Q: What does DFT (r2SCAN) give for Sr3Sn2O7 (Cmc21)?
A: The E_form is -2.58 eV per atom.

Task: estimate the optB86b-vdW result for ReLaN3 (#167).
Answer: E_form -0.98 eV per atom

Q: What does DFT (r2SCAN) give for Ca3ScPd4 (Pmmm)?
A: The E_form is -0.74 eV per atom.

Task: estimate the HSE06+D3 result for 15R-ZnS (R3m).
Answer: E_form -0.96 eV per atom
Experiment gives ZnS (phase not stated) a formation enthalpy of -48.5 kcal/mol (298 K).

Q: What does DFT (r2SCAN) give for PdMg6 (#63)?
A: The E_form is -0.24 eV per atom.
As measured, PdMg6 (PdMg6 intermetallic, F-43m) has a formation enthalpy of -189 kJ/mol, or -0.2798 eV/atom (solution calorimetry in liquid Sn).

Q: What does r2SCAN+rVV10 give for chalcopyrite AlCuS2?
A: The E_form is -0.98 eV per atom.

Q: What does r2SCAN+rVV10 give for In2MgSr (#63)?
A: The E_form is -0.38 eV per atom.

Q: What does r2SCAN+rVV10 give for AlSrF5 (#14)?
A: The E_form is -4.10 eV per atom.

Task: estimate the vdW-DF3-opt2 result for Zn2SiTe4 (#121).
Answer: E_form -0.23 eV per atom

Q: What does hybrid DFT (HSE06) give for CdMg2Te3 (#9)?
A: The E_form is -0.89 eV per atom.

Task: estimate the DFT (r2SCAN) result for IrNi3La4 (#25).
Answer: E_form -0.41 eV per atom

Q: What does DFT (r2SCAN) give for SnPtSc2 (#225)?
A: The E_form is -0.88 eV per atom.

Task: estimate the r2SCAN+U result for FeCu3Na4O8 (#2).
Answer: E_form -1.27 eV per atom

Q: What does DFT (r2SCAN) give for YbBr2 (#60)?
A: The E_form is -2.18 eV per atom.

Q: What does r2SCAN+rVV10 give for Sb2OSe2 (#12)?
A: The E_form is -0.67 eV per atom.

Task: estimate the r2SCAN+rVV10 result for Cu3Nd3Sb4 (#220).
Answer: E_form -0.90 eV per atom

Task: estimate the DFT-PBEsol result for ScCoGe (Pnma).
Answer: E_form -0.80 eV per atom

Task: estimate the DFT (r2SCAN) result for Pt3Fe5 (#123).
Answer: E_form -0.23 eV per atom

Task: estimate the DFT (r2SCAN) result for VTiB3 (#63).
Answer: E_form -1.01 eV per atom

Task: estimate the DFT (r2SCAN) result for HfVP (P-62m).
Answer: E_form -1.11 eV per atom

Q: What does r2SCAN+rVV10 give for Sn2Ca2AsP3 (#5)?
A: The E_form is -0.60 eV per atom.

Q: What does hybrid DFT (HSE06) give for ZrGe7O16 (#71)?
A: The E_form is -1.87 eV per atom.

Task: estimate the r2SCAN+rVV10 result for SrCaO4 (#123).
Answer: E_form -2.13 eV per atom

Q: What does r2SCAN+rVV10 give for ZnCu2GeTe2S2 (#5)?
A: The E_form is -0.35 eV per atom.